We ran GFN1-xTB (tight binding) on Sn2GeSi5 (Cm) and found that its mean atomic volume is 24.3 Å³/atom. We ran MACE-MPA-0 (machine-learned potential) on NiCoPAs (Pmm2, orthorhombic) and found that its mean atomic volume is 13.2 Å³/atom. We ran PET-OMat-S (machine-learned potential) on HgCr2S4 (Fd-3m) (-3% uniaxial strain along [001]) and found that its mean atomic volume is 19.6 Å³/atom. As measured, CsGa7 (R-3m) has a volume of 22.97 Å³/atom (diffraction). When CsGa7 (R-3m) is calculated with PET-OMat-S (machine-learned potential), the mean atomic volume is 24.0 Å³/atom. We ran DFT (PBE) on AlNb (R-3m, rhombohedral) and found that its mean atomic volume is 17.4 Å³/atom. When AgCl (Fm-3m) is measured, the volume is 21.33 Å³/atom (diffraction). We ran PET-OMAD-S (machine-learned potential) on B1 silver monochloride and found that its mean atomic volume is 20.2 Å³/atom. When NiCo6Ru (Pm, monoclinic) (-2.25% [001] uniaxial strain) is calculated with MACE-MPA-0 (machine-learned potential), the mean atomic volume is 11.3 Å³/atom. When AlInY3N5 (Cm, monoclinic) is calculated with r2SCAN meta-GGA, the mean atomic volume is 13.9 Å³/atom. We ran PBE+D3 on K5NaSe3 (P-62m) and found that its mean atomic volume is 35.8 Å³/atom. When Ni2PtCo2 (R3m, rhombohedral) ((11-20) biaxial strain, ε = +1.2%) is calculated with SevenNet-l3i5 (machine-learned potential), the mean atomic volume is 12.3 Å³/atom. When cadmium metastannate (R32, rhombohedral) ((11-20) biaxial strain, ε = +3%) is calculated with PBE+D3, the mean atomic volume is 13.9 Å³/atom. When LaPd2Si (R-3m) is calculated with DFT (PBE), the mean atomic volume is 20.6 Å³/atom.